Calculated properties

Ag2In2Se3S (Pm), -1% uniaxial strain along [010] by r²SCAN → lattice constant a 6.022 Å, lattice constant b 4.262 Å, lattice constant c 8.555 Å, density 5.403 g/cm³, mean distance to the nearest neighbour 2.510 Å, shortest distance from S to its first shell of neighbours 2.396 Å
monoclinic AsInS (P21/m) by r²SCAN → lattice constant a 4.033 Å, lattice constant b 3.874 Å, lattice constant c 8.520 Å, density 5.553 g/cm³, mean distance to the nearest neighbour 2.535 Å, β of the conventional cell 94.79 °
Cs3CuF6 (P-1), at 6 GPa by HSE06 → lattice constant a 6.249 Å, lattice constant b 6.281 Å, lattice constant c 6.361 Å, density 5.230 g/cm³, mean distance to the nearest neighbour 2.160 Å, shortest distance from Cs to its first shell of neighbours 2.689 Å
trigonal Cu2Ga3 (P-3m1) by r²SCAN → lattice constant a 4.156 Å, lattice constant c 4.993 Å, density 7.474 g/cm³, mean distance to the nearest neighbour 2.465 Å, shortest distance from Cu to its first shell of neighbours 2.455 Å, longest distance from Cu to its first shell of neighbours 2.805 Å
FrKAg2Te2 (P-3m1) by HSE06 → lattice constant a 4.837 Å, lattice constant c 10.64 Å, density 5.647 g/cm³, mean distance to the nearest neighbour 3.145 Å
rhombohedral S2Sb2Se (R-3m) by HSE06+D3 → lattice constant a 3.915 Å, lattice constant c 28.65 Å, density 5.064 g/cm³, mean distance to the nearest neighbour 2.714 Å
orthorhombic IrNiPtV (Pmmm) by r²SCAN → lattice constant a 3.610 Å, lattice constant b 3.763 Å, lattice constant c 3.901 Å, density 15.57 g/cm³, mean distance to the nearest neighbour 2.607 Å
trigonal BaHfO8V2 (P-3m1) by r²SCAN → lattice constant a 5.614 Å, lattice constant c 7.292 Å, density 4.552 g/cm³, mean distance to the nearest neighbour 1.819 Å, shortest distance from Ba to its first shell of neighbours 2.838 Å, longest distance from Ba to its first shell of neighbours 2.838 Å
LiSnAs (R-3m), -2% biaxial strain in the (10-10) plane by r²SCAN → lattice constant a 4.232 Å, lattice constant c 25.55 Å, density 5.128 g/cm³, mean distance to the nearest neighbour 2.658 Å, shortest distance from Li to its first shell of neighbours 2.599 Å, longest distance from Li to its first shell of neighbours 2.945 Å
Hg4Se3S (Amm2), -4.5% uniaxial strain along [010] by r²SCAN → lattice constant a 4.413 Å, lattice constant b 10.16 Å, lattice constant c 10.60 Å, density 7.490 g/cm³, mean distance to the nearest neighbour 2.595 Å, shortest distance from S to its first shell of neighbours 2.548 Å
paraelectric barium monoaluminate by HSE06 → lattice constant a 5.208 Å, lattice constant c 8.885 Å, density 4.062 g/cm³, mean distance to the nearest neighbour 1.909 Å [observed: a = 5.224, c = 8.795 Å; BaAl2O4 (P63): density = 3.99 g/cm³]
orthorhombic AlGa2N3 (Imm2) by r²SCAN → lattice constant a 3.154 Å, lattice constant b 9.462 Å, lattice constant c 4.456 Å, density 5.206 g/cm³, mean distance to the nearest neighbour 1.907 Å, shortest distance from Al to its first shell of neighbours 1.883 Å
Sc2InN3 (I4/mmm), +1.5% biaxial strain in the (001) plane by r²SCAN → lattice constant a 3.271 Å, lattice constant c 13.60 Å, density 5.631 g/cm³, mean distance to the nearest neighbour 2.231 Å, shortest distance from Sc to its first shell of neighbours 2.199 Å, longest distance from Sc to its first shell of neighbours 2.313 Å
monoclinic AlAs2Ga3InSb3 (Cm), pressurized to 6 GPa by HSE06 → lattice constant a 13.69 Å, lattice constant b 4.144 Å, lattice constant c 10.20 Å, density 5.704 g/cm³, mean distance to the nearest neighbour 2.493 Å, shortest distance from In to its first shell of neighbours 2.704 Å
trigonal Co2LaSi2Zr (P-3m1), (0001) in-plane biaxial strain of -2% by r²SCAN → lattice constant a 4.065 Å, lattice constant c 7.264 Å, density 6.456 g/cm³, mean distance to the nearest neighbour 2.545 Å, longest distance from Zr to its first shell of neighbours 2.792 Å, strain normal to the (0001) plane 2.007 %
SrThCl6 (R-3) by r²SCAN → lattice constant a 6.824 Å, lattice constant c 19.51 Å, density 3.371 g/cm³, mean distance to the nearest neighbour 2.722 Å, shortest distance from Cl to its first shell of neighbours 2.696 Å, longest distance from Cl to its first shell of neighbours 2.907 Å
rhombohedral NaH3N3C3O3Cl (R3m), (0001) in-plane biaxial strain of -1.5% by r²SCAN → lattice constant a 7.939 Å, lattice constant c 10.22 Å, density 1.675 g/cm³, mean distance to the nearest neighbour 1.278 Å, shortest distance from N to its first shell of neighbours 1.028 Å, longest distance from N to its first shell of neighbours 1.028 Å
rhombohedral SSeW (R3m), pressurized to 2 GPa by r2SCAN+D3(BJ) → lattice constant a 3.218 Å, lattice constant c 18.50 Å, density 8.852 g/cm³, mean distance to the nearest neighbour 2.443 Å, shortest distance from Se to its first shell of neighbours 2.519 Å, longest distance from Se to its first shell of neighbours 2.519 Å
orthorhombic calcium orthostannate (Pbam), (001) in-plane biaxial strain of -1.5% by HSE06 → lattice constant a 5.651 Å, lattice constant b 9.595 Å, lattice constant c 3.289 Å, density 4.895 g/cm³, mean distance to the nearest neighbour 2.135 Å, shortest distance from Ca to its first shell of neighbours 2.323 Å [observed: Ca2SnO4 (Pbam): a = 5.754, b = 9.702, c = 3.266 Å (diffraction, on the paper's own axes)]
rhombohedral AlAs7Ga3In3 (R3m) by PBEsol → lattice constant a 4.132 Å, lattice constant c 71.07 Å, density 5.239 g/cm³, mean distance to the nearest neighbour 2.496 Å
trigonal As3Ga2In2P (P3m1), +1.2% strain applied along the [0001] axis by r²SCAN → lattice constant a 4.101 Å, lattice constant c 13.79 Å, density 5.167 g/cm³, mean distance to the nearest neighbour 2.502 Å, shortest distance from Ga to its first shell of neighbours 2.468 Å, longest distance from Ga to its first shell of neighbours 2.502 Å
trigonal BaGaSb (P3m1) by r²SCAN → lattice constant a 4.583 Å, lattice constant c 5.347 Å, density 5.615 g/cm³, mean distance to the nearest neighbour 2.991 Å
tetragonal CGa2O (P-4m2) by HSE06 → lattice constant a 3.342 Å, lattice constant c 4.339 Å, density 5.737 g/cm³, mean distance to the nearest neighbour 1.970 Å, mean distance from Ga to its 4 nearest neighbours 1.994 Å
orthorhombic Nb5Ni (Cmmm), pressurized to 5 GPa by r²SCAN → lattice constant a 4.528 Å, lattice constant b 13.21 Å, lattice constant c 3.275 Å, density 8.870 g/cm³, mean distance to the nearest neighbour 2.700 Å, shortest distance from Ni to its first shell of neighbours 2.698 Å
Sr8RuIr3 (Pm-3m), +2% uniaxial strain along [111] by r²SCAN → lattice constant a 7.231 Å, density 6.059 g/cm³, mean distance to the nearest neighbour 3.112 Å, shortest distance from Ru to its first shell of neighbours 3.118 Å, longest distance from Ru to its first shell of neighbours 3.203 Å, mean transverse strain -0.810 %
tetragonal SiTaZr (P4/nmm) by r²SCAN → lattice constant a 3.828 Å, lattice constant c 7.436 Å, density 9.150 g/cm³, mean distance to the nearest neighbour 2.745 Å, mean distance from Si to its 9 nearest neighbours 2.770 Å
BaAgAuS2 (Cmme) by HSE06 → lattice constant a 6.075 Å, lattice constant b 13.98 Å, lattice constant c 5.531 Å, density 7.157 g/cm³, mean distance to the nearest neighbour 2.591 Å
tetragonal BLiO4Si (I-4) by HSE06 → lattice constant a 4.397 Å, lattice constant c 6.842 Å, density 2.757 g/cm³, mean distance to the nearest neighbour 1.570 Å [observed: a = 4.379, c = 6.778 Å (diffraction)]
orthorhombic CoIr (Fddd) by r²SCAN → lattice constant a 5.231 Å, lattice constant b 5.232 Å, lattice constant c 7.381 Å, density 16.52 g/cm³, mean distance to the nearest neighbour 2.613 Å, mean distance from Ir to its 12 nearest neighbours 2.614 Å
wurtzite Si0.5Ge0.5, (0001) in-plane biaxial strain of +2.4% by r²SCAN → lattice constant a 3.997 Å, lattice constant c 6.418 Å, density 3.767 g/cm³, mean distance to the nearest neighbour 2.422 Å, shortest distance from Ge to its first shell of neighbours 2.422 Å, longest distance from Ge to its first shell of neighbours 2.438 Å
trigonal CsF6LiZr (P312) by r²SCAN → lattice constant a 5.451 Å, lattice constant c 6.517 Å, density 3.417 g/cm³, mean distance to the nearest neighbour 2.130 Å
monoclinic CdFO2Sb (P21/m) by r2SCAN+D3(BJ) → lattice constant a 5.270 Å, lattice constant b 3.942 Å, lattice constant c 7.414 Å, density 6.189 g/cm³, mean distance to the nearest neighbour 2.055 Å, β of the conventional cell 96.63 °